Calculated properties

HSE06+D3 gives ε-InSe a calculated direct gap Eg,dir of 1.216 eV. In experiments on it, the band gap is 1.31 eV (4 K, near-band-edge photoluminescence peak). DD-r2SCANH gives cristobalite-type PNO [I2₁2₁2₁] (ε_biax = +1% in the (010) plane) a calculated direct gap Eg,dir of 8.960 eV.